Task: estimate the r²SCAN result for the (1 0 0) face of Ba₃TlN in C2/m, no. 12.
Answer: work function 2.52 eV

Task: estimate the r²SCAN result for Pt₄AlGe₃ in Cm, no. 8.
Answer: net magnetic moment μ 0.00 Bohr magnetons per atom

Task: estimate the r²SCAN result for V4SiC2 in P63/mmc.
Answer: volume 11.0 Å3/atom

Q: What does r²SCAN give for Bi₂SnSe₄ in R-3m, no. 166?
A: The m*_DOS,e is 0.18 mₑ, the hole DOS mass is 0.21 mₑ, the ⟨mh*⟩ (r²SCAN) is 0.21 mₑ, the smallest splitting between the lowest and next conduction bands near the conduction band minimum is 0.82 eV, the minimum directional electron effective mass is 0.15 mₑ and the electron effective mass in the heaviest direction is 0.38 mₑ.

Task: estimate the r²SCAN result for a neutral N vacancy in LaTaON2 in Fmmm (N-rich).
Answer: E_form 2.23 eV

Q: What does r²SCAN give for Fe₆CoAl in R-3m, no. 166?
A: The net magnetic moment μ is 2.13 Bohr magnetons per atom.

Task: estimate the r2SCAN+U result for Sr₈Y₃BiCu₈Nb₄O₃₂ in P1, no. 1.
Answer: formation enthalpy -2.57 eV atom⁻¹

Q: What does r²SCAN give for Ba2CoO4 in P21/c?
A: The crystal density is 5.57 g cm⁻³, the E_compound − E_competing phases is -12 meV atom⁻¹ and the atomisation energy per atom is 5.17 eV atom⁻¹.

Q: What does r2SCAN+rVV10 give for ZnZrCl6 in P-31c?
A: The crystal density is 3.09 g cm⁻³, the E_compound − E_competing phases is 8 meV atom⁻¹ and the atomisation energy per atom is 3.82 eV atom⁻¹.

Task: estimate the r²SCAN result for interstitial C in Sr2GeO4 in Pna21.
Answer: relaxation volume Ω_rel of an interstitial carbon atom 17.6 Å3 and total magnetic moment of the cell with one extra C atom relative to the pristine cell 0.00 μB

Q: What does HSE06 with spin-orbit coupling where it matters, at 300 K give for silver triflate in R-3, no. 148 (carriers: electrons)?
A: The density of states effective mass for electrons mde with the HSE06 hybrid functional is 1.80 mₑ.

Task: estimate the HSE06 result for NdBiO₂Cl₂ in P4mm, no. 99 (remark: 4f levels left out).
Answer: calculated min. direct gap 3.92 eV

Q: What does r²SCAN give for Ca₉Sn₃O₂ in P-3m1, no. 164?
A: The volume is 24.9 Å3/atom.

Task: estimate the r2SCAN+rVV10 result for PbMgCdO₄ in Imma, no. 74.
Answer: CBM effective mass 0.23 mₑ

Task: estimate the r2SCAN+rVV10 result for BaSnP in P4/nmm.
Answer: modulus of elasticity in shear 16 GPa and E-modulus 43 GPa

Task: estimate the HSE06 result for Y2Ti3O8Cl2 in Pbcn.
Answer: calculated band gap Eg 4.49 eV

Task: estimate the r²SCAN result for the (0 1 1) face of Zr₃AlN in Cmcm, no. 63.
Answer: work function 3.63 eV

Q: What does r2SCAN+U with 3 eV on V give for the (0 0 1) face of HfV₂O₆ in C2/m, no. 12 (on: cation, u: V 3) (remark: with the H2O split)?
A: The adsorption energy of H₂O at a cation site is -0.82 eV and the relative energy of adsorption ΔEad(H₂O) − ΔEad(NH₃) at a surface metal or metalloid ion is 0.10 eV.

Q: What does r2SCAN+rVV10 give for Cu₂ZnSiSeS₃ in Pc, no. 7?
A: The crystal density is 4.45 g cm⁻³, the E_compound − E_competing phases is 11 meV atom⁻¹ and the atomisation energy per atom is 3.95 eV atom⁻¹.

Task: estimate the a search for surface states (r2SCAN, from the crystal's gap and with no slab) result for ordered Hg₀.₈Cd₀.₂Te₀.₂Se₀.₈ in I-4, no. 82 (remark: with no slab calculated).
Answer: surface band gap (semilocal DFT) 0.00 eV

Task: estimate the r²SCAN result for Sc₄HgS₂ in Cmcm, no. 63.
Answer: crystal elongation from the Wulff construction 1.15, flatness of the Wulff construction 1.01, percentage area of the main crystallographic form in the equilibrium habit 54 %, average surface energy of the equilibrium crystal shape 1.051 J/m^2, E_form (5 nm NP) -1.231 eV atom⁻¹ and ECS sphericity 0.90

Q: What does r²SCAN give for Ca₂₆NiO₂₇ in Fm-3m, no. 225?
A: The formation enthalpy is -3.13 eV atom⁻¹.

Q: What does r2SCAN+rVV10 give for Ge4Te3Se in R3m?
A: The volume is 26.5 Å3/atom.

Q: What does r²SCAN give for Gd2AgAl3 in Pmm2?
A: The crystal density is 6.40 g cm⁻³, the E_compound − E_competing phases is 32 meV atom⁻¹, the atomisation energy per atom is 4.08 eV atom⁻¹ and the electronic density of states at the Fermi level N(EF) is 0.43 per eV per atom.

Q: What does r²SCAN give for ordered Ga₀.₅Al₀.₅Sb in R3m, no. 160?
A: The formation enthalpy is -0.25 eV atom⁻¹.

Task: estimate the r²SCAN result for TaPt₂ in Cmcm, no. 63.
Answer: volume 16.1 Å3/atom
Measurements on it find a volume of 15.90 Å³/atom (diffraction).

Q: What does B3LYP give for beta-manganese dioxide in P4₂/mnm, no. 136?
A: The volume is 9.3 Å3/atom.
As measured, it has a volume of 9.25 Å³/atom (diffraction).

Q: What does r2SCAN+U give for Co₃O₂(BO₃) ludwigite?
A: The net magnetic moment μ is 0.33 Bohr magnetons per atom.

Q: What does r²SCAN give for HfMnSi₂ in Pbam, no. 55?
A: The K0 is 150 GPa.

Task: estimate the r²SCAN result for Mn₃N₄ in Pnma, no. 62.
Answer: K0 196 GPa

Q: What does r²SCAN give for the (10-11) face of Ba₃ZrTi₂O₉ in P6₃/mmc, no. 194?
A: The surface energy is 1.29 J/m^2.

Q: What does r²SCAN give for ScFeCo₂ in R-3m, no. 166?
A: The site magnetic moment (max.) is 2.80 μB, the spontaneous magnetization is 1.05 T, the Fermi-level spin polarization magnitude is 55 % and the ferromagnetic stabilization energy relative to the lowest competing magnetic order is 144 meV per magnetic atom.